DFT results

Formula	Space group	Method	Bulk modulus [GPa]	measured
hübnerite (MnWO4)	-	r2SCAN+U	139	bulk modulus 131 GPa (single crystal, high-pressure single-crystal diffraction of Macavei and Schulz)
rhombohedral CuBe3AlO5	R3m, rhombohedral	DFT (r2SCAN)	209	-
monoclinic CaPbLuTaO6	P21, monoclinic	DFT (r2SCAN)	142	-
TiO(SeO3)	P212121	r2SCAN+rVV10	47	-
orthorhombic AgZn3	Pnma, orthorhombic	DFT (r2SCAN)	100	-
monoclinic Sc2Ti2O7	Cm, monoclinic	DFT (r2SCAN)	165	-
tetragonal Co4Ni3Cu	I4/mmm, tetragonal	DFT (r2SCAN)	211	-
rhombohedral Li3MgZrNb3W4O24	R3, rhombohedral	DFT (r2SCAN)	100	-